At the r2SCAN level, Sc2IrSn (space group P4/mmm) shows an average volume per atom of 19.7 Å³/atom. According to r2SCAN, Fe4Co3 (space group R3m) has an average volume per atom of 11.4 Å³/atom. According to r2SCAN, Sc4PdGa12 (space group Im-3m) has an average volume per atom of 17.0 Å³/atom. According to r2SCAN, Li4MgCdSn2 (space group P-4m2) has an average volume per atom of 19.4 Å³/atom. At the r²SCAN+rVV10 level, silver tetraiodomercurate(II) (space group P-42m) shows an average volume per atom of 36.6 Å³/atom. As measured, it has a volume of 36.41 Å³/atom (diffraction). According to r2SCAN, Ca2Zn4Ga3Sn (space group P-4m2) has an average volume per atom of 19.8 Å³/atom. At the r²SCAN+rVV10 level, Rb3TlTh2S6 (space group C2/m) shows an average volume per atom of 30.5 Å³/atom. According to r2SCAN, Cr4AlGeC2 (space group P-6m2) has an average volume per atom of 11.3 Å³/atom. At the r²SCAN+rVV10 level, La3ZnO (space group Imma) shows an average volume per atom of 24.9 Å³/atom. At the r2SCAN level, Zr2Ni3IrSi4 (space group P-4m2) shows an average volume per atom of 14.0 Å³/atom. At the r²SCAN+rVV10 level, CsCr3Te5 (space group C2/m) shows an average volume per atom of 28.7 Å³/atom. According to r²SCAN+rVV10, TaNiSe2 (space group P21/c) has an average volume per atom of 19.3 Å³/atom. At the r2SCAN level, HfZr3Pb2C2 (space group P3m1) shows an average volume per atom of 18.5 Å³/atom. At the r²SCAN+rVV10 level, Hg3PaCl6 (space group C2/m) shows an average volume per atom of 31.8 Å³/atom. At the r2SCAN level, Y3Fe2Sn4 (space group P-1) shows an average volume per atom of 23.6 Å³/atom. According to r2SCAN, K3AgGe4 (space group Pmmn) has an average volume per atom of 30.6 Å³/atom.